Q: What does HSE give for CaHfPt2 (space group P4/mmm)?
A: The mean atomic volume is 20 Å³ per atom.

Q: What does BEEF-vdW give for LaCu2Pt3 (space group Cmmm)?
A: The mean atomic volume is 18 Å³ per atom.

Q: What does HISS give for Hg4MgSSeTe3 (space group Cm)?
A: The mean atomic volume is 31 Å³ per atom.

Task: estimate the GGA-PBEsol result for Cd2CoNi (space group P4/mmm).
Answer: mean atomic volume 14 Å³ per atom

Q: What does GGA-PBEsol give for half-Heusler HfPdSn (space group F-43m) (at 1 GPa)?
A: The mean atomic volume is 21 Å³ per atom.
Experiment gives HfPdSn (F-43m) at ambient pressure a volume of 20.83 Å³/atom (diffraction).

Q: What does HSE give for Hf3MoN6W2 (space group R32)?
A: The mean atomic volume is 12 Å³ per atom.

Task: estimate the SCAN+rVV10 result for In2O6SiZn (space group R-3).
Answer: mean atomic volume 10 Å³ per atom

Q: What does AM05 give for Mg5Sr (space group P6/mmm)?
A: The mean atomic volume is 27 Å³ per atom.

Q: What does optB86b-vdW give for Sr3SSe2 (space group P-3m1)?
A: The mean atomic volume is 29 Å³ per atom.

Task: estimate the r²SCAN result for LaLuCu2O2Se2 (space group P4mm) (-0.8% uniaxial strain along [100]).
Answer: mean atomic volume 17 Å³ per atom

Q: What does r²SCAN give for AuSc3 (space group Pm-3n)?
A: The mean atomic volume is 21 Å³ per atom.

Task: estimate the Stillinger-Weber (force field) result for Cd5STe4 (space group Imm2).
Answer: mean atomic volume 32 Å³ per atom